crystal & symmetry & system & measured & method & atomic volume [Å^3/atom] \\
\hline
InPbTe & R-3m & - & - & LDA & 36.2 \\
tetragonal ZnPb₃O₄ & I4mm & - & - & PBE+D3(BJ) & 19.1 \\
ZrSi2O6 & C2 & - & - & PET-MAD-S 1.6 (machine-learned potential) & 15.6 \\
Cs2SnClI5 & I4mm & at 2 GPa & - & PET-OMat-S (machine-learned potential) & 39.9 \\
orthorhombic CuAl₂ & Cmcm & - & CuAl2 (I4/mcm): volume 14.96 Å³/atom (diffraction) & MACE-MPA-0 (machine-learned potential) & 14.6 \\
monoclinic Au₃In₂Ag & C2/m & - & - & GGA-PBEsol & 19.0 \\
monoclinic ordered Al₀.₅Sc₀.₂₅In₀.₂₅N & P2/m & - & - & SCAN & 10.1 \\
Ga3V3N8 & P-6 & +0.8% uniaxial strain along [11-20] & - & r²SCAN & 12.9 \\